DFT results

Task: estimate the HSE result for orthorhombic In₂HfO₅ (Pnma).
Answer: computed minimum direct band gap 3.17 eV and computed band gap including spin-orbit coupling 3.12 eV

Task: estimate the r²SCAN result for orthorhombic Pb₄Lu₂O₇ (Ima2) (NM calculation).
Answer: computed minimum direct band gap 2.38 eV

Task: estimate the optB86b-vdW result for GeF4 (Cmce).
Answer: computed minimum direct band gap 4.36 eV

Task: estimate the HSE result for monoclinic YOF (P2/c).
Answer: computed minimum direct band gap 6.82 eV
When YOF (R-3m) is measured, the band gap is 7.2 eV (powder).

Q: What does HSE give for cubic BN?
A: The computed minimum direct band gap is 10.59 eV.
Measurements on BN (hexagonal (layered), P63/mmc) find a smallest direct gap of 6.42 eV (film, 300 K, photocurrent excitation spectroscopy).

Task: estimate the HSE result for hexagonal BaGa(BO₃)F₂ (P6₃/m).
Answer: computed minimum direct band gap 7.59 eV

Task: estimate the HSE result for trigonal NF₃ (P-3).
Answer: computed minimum direct band gap 9.17 eV

Q: What does HSE give for TlSe-type TlInTe₂?
A: The computed minimum direct band gap is 1.08 eV.

Q: What does HSE give for triclinic Gd₅Sc₃O₁₂ (P1)?
A: The computed minimum direct band gap is 5.97 eV and the computed band gap including spin-orbit coupling is 5.88 eV.

Task: estimate the HSE result for CuPt3O4 (Pmna).
Answer: computed minimum direct band gap 1.89 eV

Task: estimate the r2SCAN+rVV10 result for orthorhombic CsRbMgGeTe₄ (I222).
Answer: computed minimum direct band gap 1.32 eV

Task: estimate the HSE06+D3 result for trigonal LiAlP₂S₆ (P-31c).
Answer: computed minimum direct band gap 3.70 eV, mass density 2.57 g/cm³ and energy above the lowest-energy combination of other phases -26 meV per atom